DFT results

LiZnN in F-43m by r²SCAN+D3(BJ) => calculated band gap 1.09 eV [expt.: band gap = 1.98 eV (photoacoustic spectroscopy)]
Al4P2AsSb in Pmm2, #25 by r²SCAN => hole mass (harmonic mean over directions) 0.365 m_e
Cu2AuSn in Fm-3m by PBEsol => calculated band gap 0.00 eV
CaCu5-type SrCu5 in P6/mmm by PBEsol => density 7.290 g/cm³, mean distance to the nearest neighbour 2.570 Å, lattice constant a 5.181 Å, lattice constant c 3.972 Å, mean distance from the Sr site to its 18 nearest neighbours 3.173 Å [expt.: a = 5.261, c = 4.058 Å (diffraction)]
HfTiVN3 in I4mm, #107 by rev-vdW-DF2 => density of states within about 0.2 eV of the Fermi level 0.508 states/eV per atom
LiF in Fm-3m, #225, at 10 GPa by r²SCAN => lattice constant a 3.848 Å, density 3.025 g/cm³, mean distance to the nearest neighbour 1.924 Å, shortest distance from Li to its first shell of neighbours 1.924 Å, longest distance from Li to its first shell of neighbours 1.924 Å, change in volume -9.569 % [expt.: LiF (NaCl structure, Fm-3m) at ambient pressure: a = 4.027 Å (299 K); LiF (cubic, Fm-3m) at ambient pressure: density = 2.64 g/cm³ (298 K)]
TaO2Cl in P4/mmm, #123 by HSE06@PBE => calculated band gap 2.99 eV
HfSiO4 in P21, #4 by B3LYP+D3(BJ) => calculated smallest direct gap 6.538 eV
Heusler LiNi2Sn by MACE-MPA-0 (machine-learned potential) => shear modulus (Hill average) 35.72 GPa, Young's modulus (Hill average) 96.87 GPa, elastic constant C11 125.6 GPa, elastic constant C12 105.2 GPa, elastic constant C44 76.78 GPa, Poisson's ratio (Hill average) 0.356
Li2NbBiO6 in R3 by MACE-MPA-0 (machine-learned potential) => shear modulus (Hill average) 29.27 GPa, Young's modulus (Hill average) 77.71 GPa, elastic constant C11 158.3 GPa, elastic constant C12 75.31 GPa, elastic constant C13 26.51 GPa, elastic constant C33 121.5 GPa
willemite-II Si3N4 by PBE0 => calculated band gap 6.26 eV [expt.: Si3N4 (amorphous): band gap = 5.0 eV (298 K)]
Ba3ZrOsO7 in I4mm by SevenNet-0 (machine-learned potential) => formation energy -2.52 eV/atom
CuPt-ordered Ga2PAs in R3m, +1% uniaxial strain along [11-20] by PBE => volume 22.4 Å³/atom
CuAl3 in P4/mmm, #123 by PBEsol => volume 14.8 Å³/atom
Ti5VC6 in C2/m, #12 by PBE => volume 10.0 Å³/atom
PtGe in P213 by BLYP => density of states within about 0.2 eV of the Fermi level 0.306 states/eV per atom